Simulation summary

When ZnSnO2 in Pmm2, No. 25 (pressure: 6 GPa) is calculated with PBE0@PBE, the calculated band-gap energy is 1.90 eV.
When GeInGa3Te7 in P3m1 (on the lattice of GeBiGa3Te7) is calculated with DFT (LDA), the calculated band-gap energy is 0.00 eV.
When MgGeSb2 in Pna21 is calculated with r²SCANh, the calculated band-gap energy is 1.12 eV.
When W2Mo2S3Se5 in P3m1 (-3% biaxial strain in the (0001) plane, other dimensions held) is calculated with GFN1-xTB (tight binding), the calculated band-gap energy is 0.92 eV.
We ran DFT-HSE06 on germanium(II) selenide in P6_3mc, No. 186 and found that its calculated band-gap energy is 1.27 eV. Experimentally, GeSe (orthorhombic, Pnma) has a band gap of 1.16 eV.
We ran HSE06@PBE on defect chalcopyrite zinc indium telluride (biaxial ε_∥ = +0.5%, (001) plane) and found that its calculated band-gap energy is 1.66 eV. As measured, unstrained ZnIn2Te4 (I-4) has a band gap of 1.4 eV (indirect, photoconductivity).
When Cs2NaBiF6 in P4/mmm, No. 123 is calculated with HSE06@PBE, the calculated band-gap energy is 4.44 eV.
When SrSnHf2O6 in Pmm2, No. 25 is calculated with PBE0@PBE, the calculated band-gap energy is 4.62 eV.
When a freestanding sheet of Bi2Sb2Te3Se3 (in-plane ε_xx = ε_yy = +0.8%) is calculated with HSE06@PBE, the calculated band-gap energy is 0.78 eV.
When GaAl3S6 in R3, No. 146 (biaxial ε_∥ = +0.8%, (0001) plane) is calculated with HSE06+D3(BJ), the calculated band-gap energy is 2.80 eV.
When titanium(IV) oxide in P4_2/nmc, No. 137 is calculated with DFT-r2SCAN, the calculated band-gap energy is 2.83 eV. When TiO2 (anatase, I41/amd) is measured, the band gap is 3.2 eV (bulk).
When Ge3Si in C2/m, No. 12 is calculated with GFN1-xTB (tight binding), the calculated band-gap energy is 0.16 eV.
When NiSi in F-43m is calculated with DFT-PBE, the calculated band-gap energy is 0.00 eV. In experiments on NiSi (Pnma), the band gap is 0 eV (metallic, no gap).
When Si8CGe7 in Amm2 (+2% uniaxial strain along [100], other dimensions held) is calculated with DFT (LDA), the calculated band-gap energy is 0.00 eV.
We ran GFN1-xTB (tight binding) on willemite-II trisilicon tetranitride (biaxial ε_∥ = +0.5%, (111) plane) and found that its calculated band-gap energy is 4.76 eV. In the lab, unstrained Si3N4 (amorphous) shows a band gap of 5.0 eV (stoichiometric).
When NaLiTaNbO6 in R3 (+3% biaxial strain in the (11-20) plane, other dimensions held) is calculated with HSE06@PBE, the calculated band-gap energy is 4.94 eV.
When AuZn2Ge2 in Ccc2, No. 37 is calculated with r²SCAN+D3(BJ), the calculated band-gap energy is 0.00 eV.
When a sheet of W2TeSe3 is calculated with DFT-r2SCAN, the calculated band-gap energy is 1.50 eV.
When CdHfO3 in R3c is calculated with HSE06@PBE, the calculated band-gap energy is 4.02 eV.
When ferroelectric lithium metaniobate (biaxial ε_∥ = -1.5%, (10-10) plane) is calculated with GW (G₀W₀@PBE), the calculated band-gap energy is 4.96 eV. As measured, unstrained LiNbO3 (trigonal, R3c) has a band gap of 4.2 eV (single crystal).
We ran DFT-PBE on hexagonal InGaO3 (pressure: 6 GPa) and found that its calculated band-gap energy is 1.71 eV. In the lab, InGaO3 (β-Ga2O3 type, C2/m) at ambient pressure shows a band gap of 3.3 eV (approximate).
When WTeO6 in P2_1/c, No. 14 is calculated with DFT-PBE, the calculated band-gap energy is 1.04 eV.
When MgMn2Se4 in Fd-3m, No. 227 (spins antiparallel between neighbouring (001) planes) is calculated with DFT-PBE, the calculated band-gap energy is 0.00 eV.
We ran DFT-PBEsol on FeB-type titanium monosilicide in Pnma, No. 62 (under uniaxial strain of +3% in the [100] direction) and found that its calculated band-gap energy is 0.00 eV. Measurements on unstrained TiSi (Pnma) find a band gap of 0 eV (metallic, no gap).
We ran GW (G₀W₀@PBE) on GeBiSb3Te7 in P3m1, No. 156 (remark: doubtful: the step to a band edge, which was taken from another method's bands, may not hold here) and found that its calculated band-gap energy is 0.32 eV.
We ran DFT-r2SCAN on Sr2NiMoO6 in I4/m (+3% uniaxial strain along [100]) and found that its calculated band-gap energy is 1.65 eV. Experimentally, Sr2NiMoO6 (I4/m) has a band gap of 2.1 eV (nanostructure, optical absorption).
We ran revPBE on cristobalite-like boron orthophosphate and found that its calculated band-gap energy is 7.53 eV.
We ran DFT-PBEsol on BiIn3O6 in R3, No. 146 (biaxial ε_∥ = -1%, (11-20) plane) and found that its calculated band-gap energy is 1.74 eV.
When ZrSn3S8 in R-3m, No. 166 (under uniaxial strain of +2.4% in the [0001] direction) is calculated with DFT-PBEsol, the calculated band-gap energy is 0.49 eV.
We ran DFT-HSE06 on KLaZrTiO6 in P2/m, No. 10 and found that its calculated band-gap energy is 3.58 eV.
When wurtzite zinc telluride in P6_3mc, No. 186 (pressure: 2 GPa) is calculated with DFT-HSE06, the calculated band-gap energy is 2.48 eV. Measurements on ZnTe (P63mc) find a band gap of 2.3 eV (nanostructure, micro-photoluminescence of single nanowires at room temperature).
We ran HSE06@PBE on MgGeO2 in Amm2, No. 38 (remark: doubtful: the step to a band edge, which was taken from another method's bands, may not hold here) and found that its calculated band-gap energy is 1.84 eV.